Calculated properties

orthorhombic AlAgSeS [No. 24]
functional: DSH
computed VBM–CBM gap: 3.14 eV

triclinic ordered ReS1.5Se0.5 [No. 2]
functional: N12-SX
computed VBM–CBM gap: 1.63 eV

(101) tetragonal Al4Co5Ta surface [No. 123], t_film = 8.2 Å
functional: DFT-PBEsol
computed VBM–CBM gap: 0.00 eV

ScMnGe [I4/mmm], (001) surface, 6.7 Å film
functional: PET-OMat-S (machine-learned potential)
surface formation energy: 0.67 J m⁻²

tetragonal ordered ZrIn0.5Al0.5 [No. 123]
functional: r²SCAN+D3(BJ)
remark: doubtful: the average over energy may be far from the value at the Fermi level itself, and can even change the other way
N(E) within ~0.4 eV of E_F: 0.616 states/eV per atom

(11-20) rhombohedral Ga2Y2Se surface [No. 166], t_film = 4.1 Å
functional: rSCAN
vacuum work function: 3.75 eV

Hg2SnGeAs4 [I-4]
functional: DFT-r2SCAN
heat of formation: -0.02 eV/atom

tetragonal InIr2U2 [No. 127], Cd-for-In substitution (Cd(In)), substitution level 1/6
functional: DFT-PBEsol
remark: doubtful
total spin magnetic moment of the cell: 4.408 μ_B

rhombohedral In4AuAg3O8 [No. 166]
functional: DFT-PBEsol
single-crystal elastic constant C44: 13.68 GPa
maximum zone-centre vibrational frequency of the computational cell: 620.2 1/cm
energy relative to the composition-weighted average of AgInO2 and AuInO2 in their R-3m forms: -9.062 meV per atom
polycrystalline Poisson's ratio ν (Hill average): 0.379
longitudinal sound speed in the polycrystalline material: 4.659 km s⁻¹
transverse acoustic velocity v_T in polycrystalline form: 2.060 km s⁻¹

La2YCo9 [C2/m], Fe substituting for Co (12-fold site), 1 in 27
functional: DFT-PBEsol
N(E) within ~0.4 eV of E_F: 1.388 states/eV per atom
spin polarization around the Fermi energy: -54.88 %
total spin magnetic moment of the cell: 29.12 μ_B
maximum site-projected spin moment: 2.158 μ_B

hexagonal Mn3LaGe2 [No. 194]
functional: DFT-r2SCAN
remark: doubtful
arithmetic mean of the Voigt and Reuss shear moduli: 28.31 GPa
E_Hill: 74.22 GPa
single-crystal elastic constant C11: 112.5 GPa
single-crystal elastic constant C12: 74.26 GPa
single-crystal elastic constant C13: 25.05 GPa
single-crystal elastic constant C33: 120.4 GPa

B2 MnNi [No. 221], As-for-Mn substitution (As(Mn)), substitution level 1/16
functional: DFT-r2SCAN
N(E) within ~0.4 eV of E_F: 0.539 states/eV per atom
spin polarization around the Fermi energy: -43.96 %
total spin magnetic moment of the cell: 72.08 μ_B
maximum site-projected spin moment: 3.884 μ_B

trigonal OsHfP [No. 157], neutral Os-on-Hf antisite defect (Os(Hf)), 27-atom supercell
functional: DFT-r2SCAN
avg. 1NN radial relaxation around the defect (+ outward, − inward): -0.037 Å
displacement d_max of the most displaced host atom: 0.196 Å

triclinic ordered GaP0.2As0.4Sb0.4 [No. 1], neutral Li in an interstitial position (Li(i)), 30-atom supercell
functional: DFT-r2SCAN
displacement d_max of the most displaced host atom: 0.113 Å

tetragonal Ti4N5 [No. 87]
functional: DFT-r2SCAN
a-axis length: 6.662 Å
length of lattice vector c: 4.128 Å

triclinic Ga2Ni3Ba [No. 2], Sr-for-Ba substitution (Sr(Ba)), substitution level 1/4
functional: DFT-PBEsol
energy of substitution: -0.03 eV

L12 Pd3Ti, Li-for-Ti substitution (Li(Ti)), substitution level 1/8
functional: DFT-PBEsol
energy of substitution: 0.86 eV

monoclinic ZnTlCl3 [No. 12]
functional: DFT-HSE06
computed minimum vertical band gap: 5.235 eV

In3AlN4 [Pmn21], neutral N vacancy (site 1 of 4), 32-atom cell
functional: DFT-HSE06
computed occupied-unoccupied gap: 0.000 eV

monoclinic InMg7 [No. 12], neutral native In interstitial (In(i)), 32-atom supercell
functional: r²SCAN+SOC
N(E) within ~0.4 eV of E_F: 0.371 states/eV per atom

(10-10) hexagonal Ga4In3Ge2 surface [No. 189], t_film = 6.3 Å
functional: DFT-PBEsol
surface formation energy: 0.54 J m⁻²

La3FeAl3Si2 [P31m], neutral La vacancy, 27-atom cell
functional: PBEsol+DMFT
remark: doubtful: the cells may differ in a second way, such as a distortion that only some of them made, so their differences needn't come from the stated change
largest local d moment surviving at long times in the paramagnet: 2.004 μ_B
largest instantaneous d-shell moment m_inst: 2.386 μ_B

GaSI [Pmn21], neutral I vacancy, 36-atom cell
functional: r²SCAN+D3(BJ)
avg. 1NN radial relaxation around the defect (+ outward, − inward): -0.910 Å
displacement d_max of the most displaced host atom: 0.911 Å

ScAl4N5 [I-4m2], neutral Al interstitial, 50-atom cell
functional: DFT-HSE06
computed width of the largest electronic gap close to E_F: 1.696 eV
computed occupied-unoccupied gap: 0.709 eV
total spin magnetic moment of the cell: 1 μ_B
maximum site-projected spin moment: 0.226 μ_B
measured: Al0.8Sc0.2N (alloy, P63mc): band gap 5.0 eV (film, absorption edge from spectroscopic ellipsometry)